Computed values

As measured, Bi2GeTe4 (R-3m) has a volume of 29.61 Å³/atom (diffraction). r²SCAN+D4 gives Bi2GeTe4 (R-3m) a volume of 33 Å³ per atom.